Compound, Space group, Case, lab value, Method, Remark, Result
SiC (carborundum), C2, -, "SiC (β, cubic, F-43m): formation enthalpy = -65.3 kJ/mol (298 K)", PET-OMat-S (machine-learned potential), -, formation energy 0.4 eV per atom
Ga2AlSb3, I-4m2, -, -, GW (G0W0@PBEsol), -, theoretical smallest direct gap 0.985 eV
InGaAlP3, Cm, at 2 GPa, -, DFT (PBEsol), -, theoretical smallest direct gap 1.548 eV
L12 PdCu3, -, -4.5% biaxial strain in the (001) plane, unstrained PdCu3 (Pm-3m): volume = 12.56 Å³/atom (diffraction), MEAM (force field), -, volume 12 Å³ per atom
hunchunite (Au2Pb), -, -2% biaxial strain in the (001) plane, -, DFT (r2SCAN), without LO-TO splitting, highest zone-center phonon 180 cm⁻¹
InAlSb2, P-4m2, -, -, hybrid DFT (HSE06), -, theoretical smallest direct gap 1.381 eV
WC-type vanadium mononitride, -, -, -, DFT (PBE), -, density of states at the Fermi level 0.136 states/eV per atom
Pb2ZrTiO6 (lead zirconate titanate 50/50), R3m, -, -, SevenNet-l3i5 (machine-learned potential), -, formation energy -2.4 eV per atom
CdZn3S2Te2, P-4m2, "+1.6% biaxial strain in the (001) plane, other dimensions held", -, DFT (LDA), -, theoretical band gap 0.9 eV
Ba2ZrTiO6, Pmm2, -2.25% biaxial strain in the (001) plane, -, AM05, doubtful: it includes the strain energy of another functional's geometry, energy relative to the unstrained cell 3.481 meV/atom
HgPSe2, R-3m, -, -, WC, -, volume 22 Å³ per atom
CsBiMo2O8 (cesium bismuth double molybdate), P-3m1, -, -, DFT (PBEsol), -, electron effective mass 1.42 electron masses
cubic perovskite SrCoO3, Pm-3m, -3% biaxial strain in the (001) plane, "unstrained SrCoO3 (cubic perovskite, Pm-3m): saturation moment per atom = 0.5 μB", DFT (PBE), -, magnetic moment 0.5 μB per atom
KAgGeS3, P2_1, -, -, PET-MAD-S 1.6 (machine-learned potential), -, lowest optical phonon at the zone centre (negative if imaginary) 27.06 cm⁻¹
Pt6PbSi2, P-62m, -, -, DFT (PBEsol), -, theoretical band gap 0.0 eV
ZrAsBr, -, "2D slab, +2.4% uniaxial strain in its plane, at right angles to a shortest lattice vector, other dimensions held", -, GLLB-SC, -, theoretical smallest direct gap 2.851 eV